Computed values

DFT (r2SCAN) run on SnGe3O8 [P2/m, #10], Zr_{Sn} defect, 1 out of 4 finished: a-axis lattice constant = 4.496 angstrom, lattice parameter b = 2.959 angstrom, cell parameter along the c axis = 9.045 angstrom, mean dopant-site bond length (CN = 6) = 2.060 angstrom, relative change in mean atomic volume = 0.523 %
DFT (r2SCAN) run on MgAg2GeS4 [Pmn2_1, #31], Pb_{Ag} defect, 25% Pb-doped finished: a-axis lattice constant = 7.698 angstrom, lattice parameter b = 7.388 angstrom, cell parameter along the c axis = 6.658 angstrom, mean dopant-site bond length (CN = 4) = 2.840 angstrom, relative change in mean atomic volume = 5.527 %
DFT (r2SCAN) run on Nb2O2F3 [C2/c, #15], N_{O} defect, 1 out of 8 finished: a-axis lattice constant = 12.96 angstrom, lattice parameter b = 5.148 angstrom, cell parameter along the c axis = 5.722 angstrom, mean dopant-site bond length (CN = 3) = 1.983 angstrom, relative change in mean atomic volume = -0.055 %
DFT (r2SCAN) run on Ba5Ta4O15 [P-3m1, #164], In_{Ta} defect (3-fold site), 1 out of 4 finished: a-axis lattice constant = 5.798 angstrom, cell parameter along the c axis = 12.10 angstrom, mean dopant-site bond length (CN = 3) = 2.120 angstrom, relative change in mean atomic volume = 2.066 %
r²SCAN+rVV10 run on galena (PbS) [Fm-3m, #225] finished: a-axis lattice constant = 5.946 angstrom [measured: a = 5.94 Å (295 K, synchrotron X-ray powder diffraction)]
r²SCAN+D3(BJ) run on HgAsP [P3m1, #156], Sn_{P} defect, 1 out of 9 finished: a-axis lattice constant = 3.478 angstrom, cell parameter along the c axis = 6.944 angstrom, mean dopant-site bond length (CN = 3) = 2.751 angstrom, relative change in mean atomic volume = -2.971 %
r²SCAN+D3(BJ) run on Mo4S7Te [P3m1, #156], Fe_{Mo} defect (site 4 of 4), 1 out of 12 finished: a-axis lattice constant = 3.199 angstrom, cell parameter along the c axis = 25.20 angstrom, mean dopant-site bond length (CN = 6) = 2.520 angstrom, relative change in mean atomic volume = -0.455 %
DFT (r2SCAN) run on ZnIn3AsTe4 [P1, #1], Cu_{Zn} defect, 1 out of 4 finished: a-axis lattice constant = 6.166 angstrom, lattice parameter b = 7.553 angstrom, cell parameter along the c axis = 7.566 angstrom, mean dopant-site bond length (CN = 4) = 2.537 angstrom, relative change in mean atomic volume = -0.995 %
DFT (r2SCAN) run on Y2ZrPd9 [P4/mmm, #123] finished: a-axis lattice constant = 4.054 angstrom, cell parameter along the c axis = 12.23 angstrom
DFT-PBEsol run on In3Ga2Te5 [C2/m, #12], Zn_{Ga} defect, 1 out of 6 finished: a-axis lattice constant = 7.352 angstrom, lattice parameter b = 4.248 angstrom, cell parameter along the c axis = 17.54 angstrom, mean dopant-site bond length (CN = 6) = 2.887 angstrom, relative change in mean atomic volume = -0.564 %
DFT (r2SCAN) run on ZrNi2Si2 [I4/mmm], Zn substituting for Ni, 1 in 10 finished: a-axis lattice constant = 3.746 angstrom, cell parameter along the c axis = 9.768 angstrom, mean dopant-site bond length (CN = 4) = 2.369 angstrom, relative change in mean atomic volume = 1.077 %
DFT (r2SCAN) run on MgSc5 [P-6m2, #187] finished: a-axis lattice constant = 3.304 angstrom, cell parameter along the c axis = 15.79 angstrom
r²SCAN+D3(BJ) run on rhombohedral As2Te3, Ir_{Te} defect (6-fold site), 1 out of 21 finished: a-axis lattice constant = 4.015 angstrom, mean dopant-site bond length (CN = 6) = 2.477 angstrom
DFT (r2SCAN) run on Ru5AuGa6 [Immm, #71] finished: a-axis lattice constant = 4.267 angstrom, lattice parameter b = 6.085 angstrom, cell parameter along the c axis = 12.78 angstrom, density ρ = 11.22 g cm⁻³, average nearest-neighbour interatomic distance = 2.566 angstrom, minimum interatomic distance = 2.543 angstrom
DFT (r2SCAN) run on A15 Nb3Si, Bi_{Si} defect, 25% Bi-doped finished: a-axis lattice constant = 5.171 angstrom, mean dopant-site bond length (CN = 12) = 2.987 angstrom, relative change in mean atomic volume = 4.335 %
DFT (r2SCAN) run on YSeF [P-6m2, #187], As_{Se} defect, 5.56% As-doped finished: a-axis lattice constant = 3.970 angstrom, cell parameter along the c axis = 4.025 angstrom, mean dopant-site bond length (CN = 12) = 3.065 angstrom, relative change in mean atomic volume = 0.237 %